Computed values

Sc₂Fe₁₇ (R3̄m); MACE-MPA-0 (machine-learned potential); isotropic shear modulus μ (Hill approximation): 69.28 GPa; E_Hill: 169.5 GPa; elastic stiffness coefficient c11: 192.0 GPa; elastic stiffness coefficient c12: 46.96 GPa; elastic stiffness coefficient c13: 59.92 GPa; elastic stiffness coefficient c33: 203.7 GPa
TaCu (P4/nmm); MACE-MPA-0 (machine-learned potential); isotropic shear modulus μ (Hill approximation): 36.64 GPa; E_Hill: 102.4 GPa; Poisson's ratio (Voigt–Reuss–Hill average): 0.398; longitudinal acoustic velocity (polycrystalline average): 4.023 km/s; transverse acoustic velocity v_T in polycrystalline form: 1.659 km/s; elastic Debye temperature θ_D: 225.4 K
Fe2Co3PtNi2 (Cmmm); PET-OMat-S (machine-learned potential); isotropic shear modulus μ (Hill approximation): 87.34 GPa; E_Hill: 226.5 GPa; Poisson's ratio (Voigt–Reuss–Hill average): 0.297; longitudinal acoustic velocity (polycrystalline average): 5.328 km/s; transverse acoustic velocity v_T in polycrystalline form: 2.865 km/s; elastic Debye temperature θ_D: 419.2 K
Co₂Ag₂Cu₃ (R3m); EAM (force field); isotropic shear modulus μ (Hill approximation): 36.46 GPa; E_Hill: 99.96 GPa; elastic stiffness coefficient c11: 187.3 GPa; elastic stiffness coefficient c12: 100.9 GPa; elastic stiffness coefficient c13: 90.42 GPa; elastic stiffness coefficient c33: 225.0 GPa
Nb₂TiTa₅ (Imm2); MACE-MPA-0 (machine-learned potential); isotropic shear modulus μ (Hill approximation): 26.78 GPa; E_Hill: 76.34 GPa; Poisson's ratio (Voigt–Reuss–Hill average): 0.425; longitudinal acoustic velocity (polycrystalline average): 3.975 km/s; transverse acoustic velocity v_T in polycrystalline form: 1.433 km/s; elastic Debye temperature θ_D: 184.5 K
Au₂Co₂TeO₆ (C2/m); MACE-MPA-0 (machine-learned potential); isotropic shear modulus μ (Hill approximation): 29.21 GPa; E_Hill: 78.11 GPa; Poisson's ratio (Voigt–Reuss–Hill average): 0.337; longitudinal acoustic velocity (polycrystalline average): 3.986 km/s; transverse acoustic velocity v_T in polycrystalline form: 1.976 km/s; elastic Debye temperature θ_D: 268.7 K
Hf₂Ti₂Ge₃ (C2/m); MACE-MPA-0 (machine-learned potential); isotropic shear modulus μ (Hill approximation): 57.37 GPa; E_Hill: 150.7 GPa; Poisson's ratio (Voigt–Reuss–Hill average): 0.313; longitudinal acoustic velocity (polycrystalline average): 4.843 km/s; transverse acoustic velocity v_T in polycrystalline form: 2.525 km/s; elastic Debye temperature θ_D: 322.9 K
Mo4Rh8Co3Ir (Cm); MACE-MPA-0 (machine-learned potential); isotropic shear modulus μ (Hill approximation): 144.3 GPa; E_Hill: 371.1 GPa; Poisson's ratio (Voigt–Reuss–Hill average): 0.286; longitudinal acoustic velocity (polycrystalline average): 6.367 km/s; transverse acoustic velocity v_T in polycrystalline form: 3.485 km/s; elastic Debye temperature θ_D: 482.7 K
Y2S2Se (Immm), on the lattice of Bi2S2Se; PET-OMAD-S+D3(BJ) (machine-learned potential); isotropic shear modulus μ (Hill approximation): 25.95 GPa; E_Hill: 63.41 GPa; Poisson's ratio (Voigt–Reuss–Hill average): 0.222; longitudinal acoustic velocity (polycrystalline average): 4.333 km/s; transverse acoustic velocity v_T in polycrystalline form: 2.591 km/s; elastic Debye temperature θ_D: 282.6 K
MnAl₂SnO₆ (R3); MACE-MPA-0 (machine-learned potential); isotropic shear modulus μ (Hill approximation): 83.29 GPa; E_Hill: 216.9 GPa; elastic stiffness coefficient c11: 348.8 GPa; elastic stiffness coefficient c12: 165.3 GPa; elastic stiffness coefficient c13: 95.60 GPa; elastic stiffness coefficient c33: 266.7 GPa
VPO5 (P4/nmm), started as P4/nmm; DFT-r2SCAN; isotropic shear modulus μ (Hill approximation): 45.09 GPa; E_Hill: 111.0 GPa; elastic stiffness coefficient c11: 300.8 GPa; elastic stiffness coefficient c12: 92.14 GPa; elastic stiffness coefficient c13: 25.94 GPa
Co3PdNi2 (P2/m); PET-OMat-S (machine-learned potential); isotropic shear modulus μ (Hill approximation): 86.49 GPa; E_Hill: 223.6 GPa; Poisson's ratio (Voigt–Reuss–Hill average): 0.292; longitudinal acoustic velocity (polycrystalline average): 5.580 km/s; transverse acoustic velocity v_T in polycrystalline form: 3.022 km/s; elastic Debye temperature θ_D: 442.2 K
V₂Ti₄C₃N₃ (P3m1); PET-OMat-S (machine-learned potential); isotropic shear modulus μ (Hill approximation): 145.0 GPa; E_Hill: 368.1 GPa; elastic stiffness coefficient c11: 480.7 GPa; elastic stiffness coefficient c12: 140.1 GPa; elastic stiffness coefficient c13: 117.0 GPa; elastic stiffness coefficient c33: 709.4 GPa
Cd₂PtO₄ (Cmmm); DFT-r2SCAN; isotropic shear modulus μ (Hill approximation): 46.56 GPa; E_Hill: 123.6 GPa; Poisson's ratio (Voigt–Reuss–Hill average): 0.328; longitudinal acoustic velocity (polycrystalline average): 4.748 km/s; transverse acoustic velocity v_T in polycrystalline form: 2.404 km/s
Ca₅Au₄Al (P4/mmm); SevenNet-0 (machine-learned potential); isotropic shear modulus μ (Hill approximation): 15.76 GPa; E_Hill: 42.32 GPa; elastic stiffness coefficient c11: 61.61 GPa; elastic stiffness coefficient c12: 36.10 GPa; elastic stiffness coefficient c13: 37.07 GPa; elastic stiffness coefficient c33: 58.74 GPa
SrGeH₆ (Fm3̄m); rev-vdW-DF2; isotropic shear modulus μ (Hill approximation): 11.73 GPa; E_Hill: 30.62 GPa; elastic stiffness coefficient c11: 67.61 GPa; elastic stiffness coefficient c12: 5.37 GPa; elastic stiffness coefficient c44: 5.25 GPa
Sc4RuCo (I422), at 4 GPa; PET-OMat-S (machine-learned potential); isotropic shear modulus μ (Hill approximation): 23.58 GPa; E_Hill: 65.56 GPa; elastic stiffness coefficient c11: 138.5 GPa; elastic stiffness coefficient c12: 95.15 GPa; elastic stiffness coefficient c13: 64.86 GPa; elastic stiffness coefficient c33: 170.4 GPa
Nb₆Si₂BC (C2/m); PET-OMat-S (machine-learned potential); isotropic shear modulus μ (Hill approximation): 126.3 GPa; E_Hill: 314.6 GPa; Poisson's ratio (Voigt–Reuss–Hill average): 0.245; longitudinal acoustic velocity (polycrystalline average): 7.255 km/s; transverse acoustic velocity v_T in polycrystalline form: 4.215 km/s; elastic Debye temperature θ_D: 566.4 K
YbPt₃B₂ (P6/mmm); PET-OMat-S (machine-learned potential); isotropic shear modulus μ (Hill approximation): 82.84 GPa; E_Hill: 219.7 GPa; elastic stiffness coefficient c11: 364.7 GPa; elastic stiffness coefficient c12: 147.9 GPa; elastic stiffness coefficient c13: 125.4 GPa; elastic stiffness coefficient c33: 365.6 GPa
Sc₄SnAsTe₂ (P2/m), using the Sc₄GeAsTe₂ cell parameters; PET-OMat-S (machine-learned potential); isotropic shear modulus μ (Hill approximation): 38.13 GPa; E_Hill: 98.60 GPa; Poisson's ratio (Voigt–Reuss–Hill average): 0.293; longitudinal acoustic velocity (polycrystalline average): 4.819 km/s; transverse acoustic velocity v_T in polycrystalline form: 2.608 km/s; elastic Debye temperature θ_D: 303.5 K
AgGaS₂ (P3m1); DFT-r2SCAN; isotropic shear modulus μ (Hill approximation): 21.48 GPa; E_Hill: 59.26 GPa; elastic stiffness coefficient c11: 113.1 GPa; elastic stiffness coefficient c12: 66.21 GPa; elastic stiffness coefficient c13: 50.72 GPa; vs experiment: AgGaS2 (I-42d): shear modulus 19 GPa, Young's modulus 52 GPa
LiScSe₂ (P3m1); PET-OMat-S (machine-learned potential); isotropic shear modulus μ (Hill approximation): 10.62 GPa; E_Hill: 29.38 GPa; elastic stiffness coefficient c11: 85.96 GPa; elastic stiffness coefficient c12: 25.13 GPa; elastic stiffness coefficient c13: 22.49 GPa; elastic stiffness coefficient c33: 69.63 GPa
Mo5RuGe2 (P-4m2); MACE-MPA-0 (machine-learned potential); isotropic shear modulus μ (Hill approximation): 77.03 GPa; E_Hill: 211.6 GPa; elastic stiffness coefficient c11: 386.9 GPa; elastic stiffness coefficient c12: 215.4 GPa; elastic stiffness coefficient c13: 217.6 GPa; elastic stiffness coefficient c33: 430.4 GPa
Nb₂Co₂GaBi (I4̄2d); DFT-r2SCAN; isotropic shear modulus μ (Hill approximation): 83.00 GPa; E_Hill: 212.9 GPa; elastic stiffness coefficient c11: 297.4 GPa; elastic stiffness coefficient c12: 99.17 GPa; elastic stiffness coefficient c13: 95.86 GPa
rocksalt CsCl (Fm3̄m); vdW-DF2; isotropic shear modulus μ (Hill approximation): 10.67 GPa; E_Hill: 27.69 GPa; elastic stiffness coefficient c11: 52.94 GPa; elastic stiffness coefficient c12: 7.61 GPa; elastic stiffness coefficient c44: 6.10 GPa; vs experiment: CsCl (CsCl structure, Pm-3m): Young's modulus 25.17 GPa (polycrystal, 298 K, Voigt-Reuss-Hill average of single-crystal constants, from single-crystal elastic constants); CsCl (CsCl type, Pm-3m): shear modulus 9.91 GPa (293 K, Hill average from single-crystal constants, ultrasonic pulse)
Co₃Pd₅ (P2/m); MACE-MPA-0 (machine-learned potential) (remark: not the ground state); isotropic shear modulus μ (Hill approximation): 75.86 GPa; E_Hill: 197.6 GPa; largest normal-mode wavenumber at the simulation cell's Brillouin-zone center: 212.4 cm-1; Poisson's ratio (Voigt–Reuss–Hill average): 0.303; longitudinal acoustic velocity (polycrystalline average): 5.048 km/s; transverse acoustic velocity v_T in polycrystalline form: 2.686 km/s
Zr₂PdPtGe₂ (Pmc2₁); MACE-MPA-0 (machine-learned potential); isotropic shear modulus μ (Hill approximation): 78.01 GPa; E_Hill: 201.7 GPa; Poisson's ratio (Voigt–Reuss–Hill average): 0.293; longitudinal acoustic velocity (polycrystalline average): 5.152 km/s; transverse acoustic velocity v_T in polycrystalline form: 2.788 km/s; elastic Debye temperature θ_D: 357.8 K
Sn₄CdSe₂Te₃ (R3m); MACE-MPA-0 (machine-learned potential); isotropic shear modulus μ (Hill approximation): 13.06 GPa; E_Hill: 34.65 GPa; elastic stiffness coefficient c11: 55.49 GPa; elastic stiffness coefficient c12: 29.23 GPa; elastic stiffness coefficient c13: 24.18 GPa; elastic stiffness coefficient c33: 39.59 GPa
Mo₃Ag₄Cu (P2/m); EAM (force field) (remark: doubtful: it relaxed to a cell whose proportions differ from the given one's by over 8%); isotropic shear modulus μ (Hill approximation): 34.30 GPa; E_Hill: 94.64 GPa; Poisson's ratio (Voigt–Reuss–Hill average): 0.380; longitudinal acoustic velocity (polycrystalline average): 4.277 km/s; transverse acoustic velocity v_T in polycrystalline form: 1.885 km/s; elastic Debye temperature θ_D: 247.2 K
PbS (I4/mmm); DFT (LDA); isotropic shear modulus μ (Hill approximation): 37.19 GPa; E_Hill: 93.76 GPa; Poisson's ratio (Voigt–Reuss–Hill average): 0.260; vs experiment: PbS (Fm-3m): shear modulus 34.3 GPa (treated as isotropic solid), Poisson's ratio 0.276 (isotropic average of measured elastic constants); PbS (rock salt, Fm-3m): Young's modulus 70.2 GPa (ultrasonic sound velocity)
YTlSe₂ (R3̄m), using the ScTlSe₂ cell parameters; DFT-PBEsol; isotropic shear modulus μ (Hill approximation): 33.96 GPa; E_Hill: 87.29 GPa; elastic stiffness coefficient c11: 107.6 GPa; elastic stiffness coefficient c12: 35.77 GPa; elastic stiffness coefficient c13: 51.89 GPa
C₂H₅F₆N₂As (P2₁/c); rVV10; isotropic shear modulus μ (Hill approximation): 8.59 GPa; E_Hill: 22.38 GPa; Poisson's ratio (Voigt–Reuss–Hill average): 0.303